Computed values

Calculations on GaInAlN3 (space group C2/m) with PBEsol yield a total (electronic + ionic) dielectric constant of 43.3.
Calculations on GaAlAsSb (space group R3m) with HSE06@PBE yield a theoretical Eg^dir of 0.838 eV.
When MgZn2O3 (alloy, P63mc) is measured, the band gap is 3.99 eV (film, optical transmission). With PBE0@PBE, we obtain for MgZn2O3 (space group C2/m) (+1.5% biaxial strain in the (001) plane) a theoretical electronic band gap of 4.04 eV.
Calculations on SnGe2Se3 (space group Immm) with PET-OMat-S (machine-learned potential) yield a mean atomic volume of 24.4 Å³ per atom.
With r²SCAN, we obtain for Cd2SnGeO6 (space group R3) a mean atomic volume of 11.3 Å³ per atom.
When BiI (C2/m) is measured, the band gap is 0.14 eV (ARPES on cleaved). With HSE06@PBE, we obtain for β-bismuth monoiodide (space group C2/m) (under biaxial strain of +1% in the (100) plane) a theoretical Eg^dir of 0.997 eV.
When HgTe (F-43m) is measured, the band gap is 0.0 eV (300 K). With GW (G0W0@PBE), we obtain for mercuric telluride (space group P3221) a theoretical electronic band gap of 0.72 eV.
With PBEsol, we obtain for chromium mononitride (space group P-6m2) (in the MoN lattice) a net spin moment of 0.12 μ_B/atom.